DFT results

Ge5P8Si [Pm] / DFT-PBEsol / formation energy: 0.20 eV per atom
Sc3AlB2N6 [Amm2] / SevenNet-0 (machine-learned potential) (remark: doubtful: it includes the strain energy of another functional's geometry) / formation energy: -0.71 eV per atom
barium gold phosphide (BaAu4P2) [R-3m] / DFT-r2SCAN (remark: doubtful: it includes the strain energy of another functional's geometry) / formation energy: -0.30 eV per atom
lead zirconium tin oxide (Pb3ZrSn2O9) [Cmmm] / DFT (LDA) (remark: doubtful: it includes the strain energy of another functional's geometry) / formation energy: -2.01 eV per atom
indium gallium telluride (InGaTe3) [R3c] / DFT-PBEsol (remark: doubtful: it includes the strain energy of another functional's geometry) / formation energy: -0.14 eV per atom
Bi4GeTe7 [P-3m1] / r²SCAN+rVV10 / formation energy: -0.22 eV per atom; vs experimental value: formation enthalpy -231.7 kJ/mol (powder, 298 K, EMF of concentration cells)
TaHfSe4 [P2/m] / DFT-PBEsol (remark: doubtful: it includes the strain energy of another functional's geometry) / formation energy: -1.06 eV per atom
BrCsGeI2 [P4/mmm] / SCAN / formation energy: -1.14 eV per atom
KLaTi2O6 [P4/mmm] / MACE-MPA-0 (machine-learned potential) / formation energy: -3.20 eV per atom
CN4Ti4V [Immm] / MACE-MPA-0 (machine-learned potential) / formation energy: -1.52 eV per atom
RuIr2Ni intermetallic [P3m1] / MACE-MPA-0 (machine-learned potential) / formation energy: 0.06 eV per atom
W2MoReS8 [P-6m2] / r²SCAN+D3(BJ) (remark: doubtful: it includes the strain energy of another functional's geometry) / formation energy: -0.86 eV per atom
Sr3CrTaO7 [I4mm] / PBE+U / formation energy: -3.17 eV per atom
titanium orthosilicate [Cmmm] / DFT-PBE / formation energy: -2.74 eV per atom
Ti2WAl5 intermetallic [Pmm2] / DFT-PBEsol / formation energy: -0.27 eV per atom
indium gallium aluminum oxide (InGaAl2O6) [Cm] / PBE+D4 (remark: doubtful: it includes the strain energy of another functional's geometry) / formation energy: -2.37 eV per atom